Calculated properties

Compound & Space group & System & observed & Functional & Remark & Result \\
\hline
Bi₂RhZr₆ & P6̄2m & Ge_Bi, site fraction 1/6 & - & PET-OMat-S (machine-learned potential) & - & substitution energy -0.95 eV \\
1T-PtS₂ & P3̄m1 & Nb_Pt, site fraction 1/9 & - & r²SCAN & doubtful: it includes the strain energy of another functional's geometry & substitution energy -0.95 eV \\
Cl₅FRb₃Rh & Cm & - & - & PBEsol & - & calculated band gap 1.75 eV \\
Ag₂Al₂Cu & R3̄m & - & - & EAM (force field) & - & volume 15.9 Å³ per atom \\
AgCu₂Ni & P4/mmm & - & - & r²SCAN & - & lattice constant a 2.730 Å; lattice constant c 6.774 Å \\
AsSeTa & Immm & - & - & r²SCAN+SOC & - & volume 18.9 Å³ per atom \\
Ba₂Cu₃O₅(100) surface & Cmmm & slab thickness = 4.0 Å & - & optPBE-vdW & - & work function 4.18 eV \\
SrY₃Zn₄ & P4/mmm & Ba_Sr, site fraction 1/4 & - & HSE06 & - & density of states within about 0.4 eV of the Fermi level 0.618 states/eV per atom \\
As₄BGa₂In(112̄0) surface & R3m & slab thickness = 3.9 Å & - & PBEsol & - & surface energy 0.38 J/m² \\
InPd₆Sb & P6̄m2 & neutral Nᵢ, 24-atom host supercell, chemical potentials taken from the elemental phases & - & MACE-MPA-0 (machine-learned potential) & - & defect formation energy 2.61 eV \\
stannite Cu2ZnGeS4 & I-42m & Pt substituting for Zn, 1 in 4 & - & r²SCAN & - & substitution energy 2.37 eV \\
B₄Co₉P₂Pd & C2/m & pair in the far arrangement & - & r²SCAN+rVV10 & doubtful: it includes the strain energy of another functional's geometry & interaction energy of the pair (negative for attraction) -0.235 eV \\
Fe₃Si & Fm3̄m & Hf_Fe (next to 4 Fe and 4 Si), site fraction 1/24 & - & PBEsol+DMFT & - & largest lasting moment of a d shell in the paramagnet 2.360 μB; largest instantaneous moment of a d shell 2.618 μB \\
IOSc & C2/m & - & a = 19.333, b = 3.861, c = 7.224 Å (on the paper's own axes) & HSE06+D3 & - & lattice constant a 19.71 Å; lattice constant b 3.853 Å; lattice constant c 7.195 Å; density 4.575 g/cm³; mean distance to the nearest neighbour 2.405 Å; β of the conventional cell 93.44 ° \\
Pd₃V & P6₃/mmc & Pt_Pd, site fraction 1/18 & - & PBEsol+DMFT & - & largest lasting moment of a d shell in the paramagnet 1.455 μB; largest instantaneous moment of a d shell 2.337 μB \\
Lu₂S₂Te(010) surface & Immm & slab thickness = 13.1 Å & - & r²SCAN+D3(BJ)-ATM+SOC & - & calculated smallest direct gap 2.211 eV \\
La₂Ni₂PSb & P6̄m2 & Pt_Ni (next to 3 Sb), site fraction 1/8 & - & PBEsol & - & substitution energy -0.47 eV \\
Au₂GaLaZn(100) surface & I4̄m2 & slab thickness = 4.3 Å & - & HSE06 & - & calculated band gap 0.00 eV \\
InSnY(112̄0) surface & P3m1 & slab thickness = 4.6 Å & - & TASK & - & work function 4.13 eV \\
CuPd₂Sn₄(0001) surface & R3̄m & slab thickness = 9.0 Å & - & PBEsol & - & surface energy 0.85 J/m² \\
AgGa₂PtSr & Cmme & Au_Ag, site fraction 1/6 & - & r²SCAN & - & substitution energy -0.77 eV \\
Ce3SnS8 & Pm-3m & - & - & SevenNet-0 (machine-learned potential) & doubtful: the cell and its end members may not have kept one structure & energy of mixing from CeS2 and SnS2 in the Fm-3m structure 19.88 meV/atom \\
Al₅Co₂Hf & I4/mmm & - & - & N12 & doubtful: it includes the strain energy of another functional's geometry & energy of formation -0.54 eV per atom \\
Sn2TiSe6 & P-31m & - & - & mBEEF & - & density of states within about 0.4 eV of the Fermi level 0.349 states/eV per atom \\